Simulation summary

According to DFT-r2SCAN, Au5CuSn2 in Pmm2 has a near-Fermi-level density of states (DOS, window half-width ≈ 0.2 eV) of 0.272 states/eV per atom.
According to DFT-PBEsol, FeLaO4Sr in Cmcm has a net magnetic moment μ of 0.52 μB per atom.
At the DFT-PBEsol level, carbon in Fmmm (+4.5% [010]/[001] shear strain) shows a computed band gap of 0.00 eV. Measurements on unstrained C (diamond, Fd-3m) find a band gap of 5.5 eV.
At the PBE+D3(BJ) level, 1T-platinum diselenide in P-3m1 shows a ρ_calc of 9.897 g/cm³, a mean NN distance of 2.527 Å, an a-axis length of 3.772 Å, a cell parameter along the c axis of 4.808 Å and an average of the 3 shortest interatomic distances from the Se site of 2.527 Å. Measurements on it find a density of 9.53 g/cm³ and a = 3.75, c = 5.06 Å (hexagonal).
According to PBE+U, GdNi9Si4 in I4/mcm has a ΔHf of -0.58 eV atom⁻¹.
At the GW (G0W0 from PBEsol) level, PbBr2 in P63mc shows a computed band gap of 3.63 eV. In experiments on PbBr2 (Pnma), the band gap is 4.23 eV (from exciton spectrum).
According to PBE+D4, ordered Ga0.5Al0.5As0.875Sb0.125 in Pm (-2% [001] uniaxial strain) has a computed smallest direct gap of 0.483 eV.
At the MACE-MPA-0 (machine-learned potential) level, Ba2CaHf3O9 in P4/mmm shows a C44 of 71.54 GPa, a Poisson's ratio from the Hill-averaged bulk and shear moduli of 0.268, a longitudinal wave speed cL in a polycrystal of 6.088 km s⁻¹, a vt (polycrystal) of 3.426 km s⁻¹ and a Debye temperature from elastic constants of 465.4 K.
At the DFT-PBEsol level, Al2GaO6Sc in R3 shows an a-axis length of 4.987 Å, a cell parameter along the c axis of 13.35 Å, a ρ_calc of 4.583 g/cm³ and a mean NN distance of 1.912 Å.
According to DFT-r2SCAN, bismuth ferrite in R3m (2.5 GPa) (remark: doubtful) has a net magnetic moment μ of 0.84 μB per atom. In the lab, BiFeO3 (perovskite) shows a saturation moment per atom of 0.01 μB (in a saturating field, 5 K, weak ferromagnetism of canted antiferromagnet, epitaxial film, SQUID magnetometry).
At the PBE+D3(BJ) level, magnesium silicon nitride in R3m shows a bulk modulus B of 151 GPa. Experimentally, MgSiN2 (Pna21) has a bulk modulus of 184 GPa (powder).
At the DFT-PBEsol level, beta′-AgZn in Pm-3m (under biaxial strain of +1% in the (001) plane) shows a near-Fermi-level density of states (DOS, window half-width ≈ 0.2 eV) of 0.244 states/eV per atom and an average Fermi velocity of 14.09 10⁵ m/s.
At the HSE06@PBE level, Li9NP2 in R-3m (biaxially strained by +3% in the (10-10) plane, cell otherwise fixed) shows a computed smallest direct gap of 2.007 eV.
At the PET-MAD-S 1.6+D3(BJ) (machine-learned potential) level, CuS3Ta in Pnma (-0.75% [001] uniaxial strain) shows a volume per atom of 19.3 Å³/atom. When unstrained CuS3Ta (Pnma) is measured, the volume is 19.80 Å³/atom (diffraction).
According to vdW-DF2, barium indium niobate in P4/mmm (under biaxial strain of -1% in the (001) plane) (remark: doubtful: the gap is so narrow that the bands may be inverted) has an electron band mass of 0.45 m₀.
According to DFT (LDA), hcp Sn in P63/mmc has a near-Fermi-level density of states (DOS, window half-width ≈ 0.2 eV) of 0.524 states/eV per atom and an average Fermi velocity of 12.00 10⁵ m/s.
According to DFT-PBEsol, ZrSiC2 in P63mc has a computed band gap of 0.64 eV.
At the PBE+D3(BJ) level, wurtzite magnesium selenide in P63mc shows a C33 of 68.50 GPa, a C44 of 13.30 GPa, a Poisson's ratio from the Hill-averaged bulk and shear moduli of 0.371, a longitudinal wave speed cL in a polycrystal of 4.594 km s⁻¹, a vt (polycrystal) of 2.081 km s⁻¹ and a Debye temperature from elastic constants of 234.5 K.
According to PET-MAD-S 1.6+D3(BJ) (machine-learned potential), ordered GaTe0.5Se0.25S0.25 in P3m1 has a C44 of 10.84 GPa and a Poisson's ratio from the Hill-averaged bulk and shear moduli of 0.234.
At the TPSS level, Ge2Ni3PdSi2 in Pm (remark: doubtful: it includes the strain energy of another functional's geometry) shows a ΔHf of -0.40 eV atom⁻¹.
According to PET-OMAD-S (machine-learned potential), Al2In2N3P in Pmm2 has a ΔHf of -0.49 eV atom⁻¹.
At the DFT (LDA) level, a sheet of WMoS3Se (+1.6% uniaxial strain in its plane, at right angles to a shortest lattice vector) (remark: doubtful) shows an ionisation energy of 6.08 eV.
At the DFT-PBE level, strontium indium sulfide in Cccm (+1.5% [010]/[100] shear strain) shows a computed smallest direct gap of 2.179 eV.
According to DFT-r2SCAN, Ga4AlP5 in R3m has a ΔHf of -0.57 eV atom⁻¹.
At the MACE-MPA-0 (machine-learned potential) level, Heusler MnPd2Sb shows a volume per atom of 17.0 Å³/atom. When it is measured, the volume is 16.57 Å³/atom (diffraction).
According to DFT (LDA), Ge3Sb4 in P63/m has a minimum optical phonon frequency ω_min at the Γ point (imaginary modes negative) of -60.13 1/cm.
At the MACE-MPA-0 (machine-learned potential) level, ordered Ta1.5Nb1.5Sn in R32 shows a C44 of 70.34 GPa.
According to DFT (LDA), ordered LiTa0.5Nb0.5O3 in R3 (6 GPa) has a mean high-frequency relative permittivity of 5.419, an orientationally averaged refractive index in the long-wavelength limit of 2.328 and a signed birefringence (nε − nω) of 0.012.
At the DFT-r2SCAN level, an ultrathin sheet of tin disulfide (+1.5% in-plane biaxial strain) shows a reciprocal of the direction-averaged inverse hole effective mass of 0.502 m₀, a strain energy per atom of 5.035 meV atom⁻¹ and a mean in-plane 2D stress (positive = tensile) of 1.388 N/m.
At the DFT-r2SCAN level, ScBi2FeO6 in R3 (remark: not the ground state) shows a maximum site-projected spin moment of 3.856 μB.
According to DFT-r2SCAN, AgF12Mn3Rb2 in R-3m has a net magnetic moment μ of 0.67 μB per atom.
At the DFT-r2SCAN level, CuAlMo2O8 in P2 shows an a-axis length of 4.540 Å, a b of 5.578 Å, a cell parameter along the c axis of 4.871 Å, a ρ_calc of 5.524 g/cm³, a mean NN distance of 1.856 Å and a β (conventional cell) of 90.03 deg.